Calculated properties

| crystal | space group | measured | method | result |
|---|---|---|---|---|
| B2 NiAl | Pm-3m | C44 112.1 GPa (single crystal) | LDA | elastic stiffness constant C44 133.0 GPa |
| InGaAl2O6 | R3 | - | SevenNet-0 (machine-learned potential) | elastic stiffness constant C44 65.05 GPa; VRH Poisson's ratio 0.309; v_L (polycrystal) 7.294 km/s; transverse elastic wave velocity in the polycrystal 3.834 km/s; Θ_D (elastic) 590.1 K |